crystal, space group, theory, V/N [Å³ per atom], observed
tetragonal Sr7Tl6I2, I4/mmm, r²SCAN+rVV10, 34.0, -
hexagonal SmMgCuAs2, P63mc, DFT-r2SCAN, 22.1, -
rhombohedral AuCN, R3m, r²SCAN+D4, 18.4, -
orthorhombic MgSiF6, Imma, r²SCAN+rVV10, 15.0, -
NiZnSb, F-43m, DFT-r2SCAN, 17.0, -
Rb2NaTlCl4, R-3m, r²SCAN+rVV10, 27.0, -
trigonal Li4BaZn, P-3m1, DFT-r2SCAN, 26.2, -
trigonal La2GeF2, P-3m1, r²SCAN+rVV10, 22.2, -
tetragonal CeThSb2N2, P4mm, DFT-r2SCAN, 23.0, -
tetragonal ZrCd2Pb, P4/mmm, DFT-PBE, 22.9, -
HgAl2S4, Fd-3m, DFT-HSE06, 19.5, HgAl2S4 (I-4): volume 22.07 Å³/atom (diffraction)
orthorhombic PtF4, Fdd2, DFT-r2SCAN, 12.7, "volume 12.71 Å³/atom (293 K, diffraction)"
hexagonal ZrNbTlC, P-6m2, DFT-r2SCAN, 17.1, -
orthorhombic LiBaInAs2, Cccm, DFT-HSE06, 25.7, -
tetragonal Na5CuPoO2, P4/mmm, DFT-r2SCAN, 21.0, -
hexagonal Mg3N, P63/mmc, DFT-PBE, 17.5, -